When Zn<sub>7</sub>Rh<sub>2</sub> (#162) is calculated with PBEsol, the lowest optical phonon at the zone centre (negative if imaginary) is 77.14 cm⁻¹, the resistivity from phonons at 300 K (in the basal plane) is 23.95 μΩ cm, the resistivity from phonons at 300 K (along c) is 20.26 μΩ cm, the electron-phonon coupling constant λ is 0.624 and the electrons' mean free path at 300 K is 5.078 nm.
Experiment gives unstrained PdSe2 (orthorhombic puckered pentagonal layered, Pbca) a highest zone-centre phonon of 271.5 cm⁻¹ (300 K, Raman). When 1T-palladium diselenide (uniaxial strain ε = -1% along [0001]) is calculated with HSE06 (remark: without LO-TO splitting), the highest zone-center phonon is 247 cm-1.
When Cs4Bi3SbN4 (Cm) is calculated with PET-OMAD-S (machine-learned potential), the bulk modulus is 9 GPa.
We ran PBEsol on V<sub>2</sub>W<sub>2</sub>C<sub>3</sub> (#44) and found that its density of states within about 0.2 eV of the Fermi level is 0.551 states/eV per atom, its shear modulus (Hill average) is 192.1 GPa, its Young's modulus (Hill average) is 478.9 GPa, its Poisson's ratio (Hill average) is 0.247, its longitudinal speed of sound in a polycrystal is 7.077 km/s and its transverse speed of sound in a polycrystal is 4.104 km/s.
When Gd<sub>6</sub>TeO<sub>12</sub> (#148) is calculated with HSE06, the calculated band gap is 4.41 eV.
When Zr<sub>2</sub>NbCo<sub>2</sub> (#71) is calculated with optPBE-vdW, the formation energy is -0.28 eV/atom.
Experimentally, InS (Pnnm) has a formation enthalpy of -33 kcal/mol (298 K). When indium monosulfide (InS) (#187) is calculated with rVV10, the formation energy is -0.62 eV/atom.
We ran r2SCAN on InGa<sub>2</sub>P<sub>2</sub>As (#119) and found that its hole mass (harmonic mean over directions) is 0.174 m_e.
We ran HSE06 on Ca<sub>6</sub>S<sub>5</sub>Se (#12) (uniaxial strain ε = -1% along [100]) and found that its calculated smallest direct gap is 3.934 eV.
We ran PBEsol on YScAl<sub>2</sub>N<sub>4</sub> (#12) (+4.5% biaxial strain parallel to (001), zero out-of-plane strain) and found that its energy relative to the unstrained cell is 59.39 meV/atom and its mean in-plane stress, positive in tension is 18.11 GPa.
When ordered Hg<sub>0.25</sub>Mg<sub>0.75</sub>Te (#38) is calculated with HSE06, the calculated band gap is 1.72 eV.
When ordered Zn<sub>0.5</sub>Hg<sub>0.5</sub>O (#15) (-1.5% (001) biaxial strain) is calculated with r2SCAN, the lowest optical phonon at the zone centre (negative if imaginary) is 41.91 cm⁻¹.